Calculated properties

PET-OMAD-S+D3(BJ) (machine-learned potential) gives In2Te5 (I4/m) (remark: without LO-TO splitting) a highest Γ-point phonon frequency of 198 1/cm.
HISS predicts that CsZnBiF6 (P312) (remark: doubtful) has a harmonic mean of the directional hole effective masses of 5.042 m₀.
GW (G0W0 from r²SCAN) predicts that K2Na2SnO4 (C2/m) has a theoretical band gap E_g of 2.8 eV.
OFR2 predicts that Ta3W (P4/mmm) has a N(E) within ~0.2 eV of E_F of 1.060 states/eV per atom and a mean Fermi velocity ⟨v_F⟩ of 5.761 10⁵ m/s.
MACE-MPA-0 (machine-learned potential) gives Pd2AuIn4 (C2/m) (shear strain of +3% between the [010] and [001] directions) (remark: without LO-TO splitting) a highest Γ-point phonon frequency of 147 1/cm.
GGA-PBEsol predicts that ordered Hg0.25Zn0.75Te (P3m1) has an enthalpy of formation of -0.3 eV atom⁻¹.
MVS gives ordered AgGa0.5Al0.5Se2 (I-4) a harmonic mean of the directional hole effective masses of 0.575 m₀.
r²SCAN+SOC predicts that Ti4As5 (I4/m) has an enthalpy of formation of -0.9 eV atom⁻¹.
r²SCAN gives Hg2Be3S2Te3 (Imm2) (remark: without LO-TO splitting) a highest Γ-point phonon frequency of 521 1/cm.
PET-OMAD-S (machine-learned potential) predicts that Cs2Au2HfSe3S (P1) has a K_0 of 28 GPa.
SCAN gives rhombohedral KNbO3 (R3m) a theoretical band gap E_g of 3.0 eV.
r²SCAN predicts that SrNi2As2 (I4/mmm) has a unit cell dimension a of 4.087 Å, a lattice parameter c of 10.87 Å, a ρ of 6.488 g cm⁻³ and a mean nearest-neighbour (NN) spacing of 2.532 Å. In the lab, it shows a = 4.154, c = 10.29 Å (ThCr2Si2-type tetragonal, 300 K).
HSE06+BSE predicts that ordered Hf0.75Zr0.25O2 (C2/m) has a binding energy of the lowest Q = 0 exciton of 0.565 eV and a refractive index at 589 nm including excitonic effects of 2.110.
optB88-vdW gives Y3RuNi2 (P4/mmm) a N(E) within ~0.2 eV of E_F of 0.548 states/eV per atom.
DFT-LDA gives SrPdGe3 (Fmm2) a N(E) within ~0.4 eV of E_F of 0.325 states/eV per atom.
LC-ωPBE gives NaLi2MoF6 (R-3) (+3% uniaxial strain parallel to [0001]) a largest local magnetic moment (spin contribution) of 2.041 Bohr magnetons, a strain energy per atom of 2.888 meV/atom and a σ (uniaxial, tension positive) of 2.585 GPa.
r²SCAN gives BaCaF4 (Cmcm) a theoretical band gap E_g of 6.7 eV.
GGA-PBEsol gives Sr3La4O9 (R32) an elastic stiffness coefficient c13 of 61.18 GPa, an elastic stiffness coefficient c33 of 164.2 GPa, an elastic stiffness coefficient c44 of 24.98 GPa, a ν_VRH of 0.355, a longitudinal sound speed in the polycrystalline material of 5.096 km s⁻¹ and a polycrystalline transverse sound velocity of 2.413 km s⁻¹.
HSE gives TaCo2As2 (P-3m1) (remark: without LO-TO splitting) a highest Γ-point phonon frequency of 313 1/cm.
HSE12s gives ordered BeS0.5Se0.5 (P-4m2) (2 GPa) a theoretical minimum vertical band gap of 3.570 eV.
GGA-PBEsol gives TlHF2 (R-3m) (-1% uniaxial strain along [0001]) a strain energy per atom of 0.093 meV/atom and a σ (uniaxial, tension positive) of -0.150 GPa.
PET-MAD-S 1.6 (machine-learned potential) gives Hf2InN (P63/mmc) ((11-20) in-plane biaxial strain of +1%) a lowest Γ-point phonon frequency excluding acoustic modes (imaginary reported as negative) of 43.63 1/cm.
MS1 gives CsPbInCl6 (P312) an electron effective mass of 1.35 m₀.
vdW-DF-cx predicts that PtNbSe4 (P2/m) has a lowest Γ-point phonon frequency excluding acoustic modes (imaginary reported as negative) of -128.0 1/cm.
HSE gives AuBGeO4 (I-4) (same cell size and shape as AgBGeO4) a mean nearest-neighbour (NN) spacing of 1.640 Å and an average nearest-neighbor distance at the 4-coordinate Au site of 2.356 Å.
HISS gives BaMgAg2Ga (Imm2) (remark: doubtful: it relaxed to a cell whose proportions differ from the given one's by over 8%) a theoretical band gap E_g of 0.0 eV.
GGA-PBEsol predicts that Ti4Ru4C3N (I4mm) has an atomic volume of 11 Å^3/atom.
GGA-PBEsol gives wurtzite BeO ((10-10) in-plane biaxial strain of -1%) a strain energy per atom of 2.316 meV/atom and a half-trace of the in-plane stress tensor (compression negative) of -5.066 GPa.
GGA-PBEsol gives ordered In0.8Al0.2Sb0.6P0.4 (Cm) (+1% (001) biaxial strain, out-of-plane dimension fixed) a lowest Γ-point phonon frequency excluding acoustic modes (imaginary reported as negative) of 38.57 1/cm.
GGA-PBEsol gives Fe2Zn2OS3 (C222) an enthalpy of formation of -0.7 eV atom⁻¹.
HSE gives SrZnGa (P63/mmc) (remark: doubtful: it relaxed to a cell whose proportions differ from the given one's by over 8%) a theoretical band gap E_g of 0.0 eV.
GGA-PBEsol predicts that ordered Al0.5In0.5N (P-4m2) (uniaxially strained by +3% along [100], zero transverse strain) (remark: doubtful) has a mean clamped-ion dielectric constant of 6.695 and a zero-frequency electronic refractive index (directional average) of 2.587.